Compound & Symmetry & System & Method & Remark & Result & lab value \\
\hline
MoFeO4Cl & P4/nmm, no. 129 & 2D sheet, 1 layer & PBEsol+SOC & not the ground state & maximum local spin moment 3.848 μB; maximum absolute site-resolved orbital moment m_orb 0.008 μB & - \\
Na2TeI6 & R-3, no. 148 & - & r2SCAN+D3(BJ) & - & heat of formation -1.0 eV/atom & - \\
C-type La2O3 & - & - & HSE & - & calculated max. energy gap near E_F 4.990 eV; calculated electronic gap between occupied and empty levels 4.990 eV & La2O3 (C-form, Ia-3): optical gap 5.6 eV (film, onset of strong absorption, UV absorption edge) \\
Pd2Pt3Fe5 & P4/mmm, no. 123 & - & r²SCAN & - & DOS within ~0.2 eV of E_F 0.608 states/eV per atom; spin polarization near E_F -57.48 %; G_VRH 86.25 GPa; polycrystalline Young's modulus (Hill) 226.3 GPa; C11 363.9 GPa; C12 79.38 GPa & - \\
(110)-oriented AgPt2Mo surface & P4/mmm, no. 123 & 3.9 Å film & EAM (force field) & - & surface energy γ 2.0 J m-2 & - \\
(10-10)-oriented SnIrCa surface & P-62m, no. 189 & 6.2 Å film & r2SCAN+SOC & - & calculated E_gap 0.0 eV & - \\
SnZnBeGeP4 & I-4, no. 82 & - & r²SCAN & - & bulk modulus 82 GPa & - \\
(001)-oriented ZnCaO2 surface & Pnma, no. 62 & 5.3 Å film & HISS & - & calculated E_gap 4.8 eV & - \\
Tl2LaRbI6 & R3, no. 146 & lead-for-thallium substitution (site 1 of 2), 1 in 6 & PBEsol+D3(BJ) & - & calculated max. energy gap near E_F 2.375 eV; calculated electronic gap between occupied and empty levels 0.132 eV & - \\
Ta2WMn & Pmma & (100) surface, 8.9 Å film & r2SCAN+rVV10 & - & electron work function 4.8 eV & - \\
perovskite ScYO3 & - & strontium-for-scandium substitution, 1 in 8 & GGA-PBEsol & - & calculated max. energy gap near E_F 4.253 eV; calculated electronic gap between occupied and empty levels 0.000 eV & ScYO3 (amorphous): band gap 6.0 eV (film) \\
In2Ni3Se2 shandite & - & - & HSE & - & DOS within ~0.4 eV of E_F 0.310 states/eV per atom & - \\
Ni2Si & P-62m & - & HSEsol & doubtful: it relaxed to a cell whose proportions differ from the given one's by over 8% & DOS within ~0.4 eV of E_F 0.175 states/eV per atom & - \\
SnGa4Sb2Te & Fmm2, no. 42 & - & r²SCAN & - & bulk modulus 47 GPa & - \\
(11-20)-oriented ZrHfO surface & P3m1, no. 156 & 8.1 Å film & vdW-DF2 & - & electron work function 3.6 eV & - \\
Hf2ZrS4Se2 & - & Nb substituting for Zr in a sheet, 1 in 4 & TM & - & ionisation energy 5.4 eV & - \\
Sn2Zn2Sr & P2_1/m, no. 11 & - & rev-vdW-DF2 & - & DOS within ~0.2 eV of E_F 0.242 states/eV per atom & - \\
chalcostibite CuSbS2 & - & iodine-for-sulfur substitution (4-fold site), 6.25% I & r²SCAN & - & a-axis lattice constant 6.132 Å; b lattice parameter 3.826 Å; lattice parameter c 14.90 Å; average distance from the impurity site to the 2 nearest atoms 2.619 Å; volumetric strain based on volume per atom 4.040 % & - \\
FeSi2 & Fm-3m & (110) surface, 3.8 Å film & TM & - & surface energy γ 1.9 J m-2 & - \\
Zn4Cu2Y3 & C2/m, no. 12 & - & GGA-PBEsol & - & bulk modulus 73 GPa & - \\
Li2MgZrSe4 & P2/m & - & GGA-PBEsol & - & average distance between Se and its 6 nearest neighbours 2.715 Å & - \\
CaPb2SnTe4 & P2/m & Al substituting for Sn, 1 in 4 & HSE & - & calculated max. energy gap near E_F 0.356 eV; calculated electronic gap between occupied and empty levels 0.000 eV & - \\
FrLiHgSe2 & I-4m2 & S substituting for Se, 1 in 10 & r2SCAN+D3(BJ)-ATM & - & substitution energy -0.1 eV & - \\
NiMo3 & Pm-3n, no. 223 & - & PET-OMat-S (machine-learned potential) & - & polycrystalline Poisson's ratio ν (Hill average) 0.341; longitudinal acoustic velocity (polycrystalline average) 5.954 km s⁻¹; isotropic aggregate V_S 2.928 km s⁻¹; Debye temperature (elastic) 401.3 K & - \\
Ta4NbVN6 & P-6 & neutral Ta vacancy (site 2 of 3), 36-atom cell & GGA-PBEsol & - & DOS within ~0.4 eV of E_F 0.242 states/eV per atom & - \\
Sr2Mg2AgAu3Zn2 & C2 & - & PET-MAD-S 1.6 (machine-learned potential) & - & bulk modulus 56 GPa & - \\
ordered Ba0.5Sr0.5Au2 & - & (100) surface slab, about 7 Å thick ({11-20} on the underlying hexagonal axes), with Cu for the outermost Au & vdW-DF-C09 & - & electron work function 2.4 eV & - \\
ZnVMg6O8 & P4/mmm, no. 123 & neutral missing oxygen atom (next to 5 Mg and 1 Zn), 32-atom cell & r²SCAN & - & calculated max. energy gap near E_F 0.711 eV; calculated electronic gap between occupied and empty levels 0.711 eV & - \\
InTe & R-3m & sheet, 1 layer & vdW-DF2 & - & calculated direct gap E_g,dir 0.827 eV & InTe (P63/mmc): band gap 2.1 eV (film, 1 layer, scanning tunnelling spectroscopy) \\
VTiS3 & P2_1/m, no. 11 & phosphorus-for-sulfur substitution (4-fold site), 1 in 18 & r2SCAN+SOC & doubtful: it includes the strain energy of another functional's geometry & substitution energy 1.4 eV & - \\
InCu6O8 & Fm-3m, no. 225 & carbon-for-oxygen substitution, 3.12% C & r²SCAN & - & DOS within ~0.4 eV of E_F 0.412 states/eV per atom & - \\
(010)-oriented ordered In0.75Ga0.25P0.25As0.75 surface & Cm, no. 8 & 6.3 Å film & GGA-PBEsol & - & ionisation energy 5.0 eV & - \\